Compound, Symmetry, System, Method, Remark, Result, lab value
Hf3S5Se, -, "As_{S} defect (site 1 of 2) in a sheet, 5% As substitution", LDA, -, theoretical maximum gap around the Fermi energy 0.558 eV; theoretical energy of the lowest unoccupied state relative to the highest occupied state 0.000 eV, -
GaAl4P3As2, Cm, -, PBE+D3, -, theoretical maximum gap around the Fermi energy 1.104 eV; theoretical energy of the lowest unoccupied state relative to the highest occupied state 1.104 eV, -
ordered Zn0.5Cd0.5Ga0.5Al1.5O4, R3m, "neutral Cd_{Al} defect, 28 atoms per supercell", PBEsol, -, theoretical maximum gap around the Fermi energy 2.195 eV; theoretical energy of the lowest unoccupied state relative to the highest occupied state 0.000 eV, -
SnGe2SSe2, P3m1, "Bi_{S} defect, 1-in-4 replacement", PBEsol, "doubtful: the k-points may have missed a band edge, or a crossing of bands", theoretical maximum gap around the Fermi energy 0.292 eV, -
Al3PAsSb, Cm, -, PBEsol, -, theoretical maximum gap around the Fermi energy 0.784 eV; theoretical energy of the lowest unoccupied state relative to the highest occupied state 0.784 eV, -
SnHfSr2O6, I4/m, "Al_{Sn} defect, 1-in-4 replacement", LDA, -, theoretical maximum gap around the Fermi energy 4.200 eV; theoretical energy of the lowest unoccupied state relative to the highest occupied state 0.000 eV, -
w-aluminium nitride, -, -, PBE0@PBE, -, theoretical maximum gap around the Fermi energy 6.263 eV; theoretical energy of the lowest unoccupied state relative to the highest occupied state 6.263 eV, "band gap 6.2 eV (adamantine, 300 K)"
ordered Mo0.5W0.5O3, P4mm, -, HSE03, -, theoretical maximum gap around the Fermi energy 0.957 eV; theoretical energy of the lowest unoccupied state relative to the highest occupied state 0.957 eV, -
Ge4SSe3, Pm, -, LDA, -, theoretical maximum gap around the Fermi energy 0.697 eV; theoretical energy of the lowest unoccupied state relative to the highest occupied state 0.697 eV, "GeS0.25Se0.75 (alloy, Pnma): band gap 1.27 eV (nanostructure, diffuse reflectance)"
Al3AsSb2, P3m1, -, PBEsol, -, theoretical maximum gap around the Fermi energy 0.251 eV; theoretical energy of the lowest unoccupied state relative to the highest occupied state 0.251 eV, -
Cs2PtI6, Fm-3m, -, r2SCANh, -, theoretical maximum gap around the Fermi energy 1.138 eV; theoretical energy of the lowest unoccupied state relative to the highest occupied state 1.138 eV, "optical gap 1.3 eV (powder, UV-vis-NIR with integrating sphere)"
ordered Ga0.4Al0.6P, Cm, -, MS2, -, theoretical maximum gap around the Fermi energy 1.946 eV; theoretical energy of the lowest unoccupied state relative to the highest occupied state 1.946 eV, -